DFT results

When CsF (Fm-3m) is measured, the highest zone-centre phonon is 127 cm⁻¹ (film, far-infrared transmission). With PBEsol, we obtain for rock-salt CsF (space group Fm-3m) (at 2 GPa) (remark: without LO-TO splitting) a highest Γ-point phonon frequency of 143 cm⁻¹.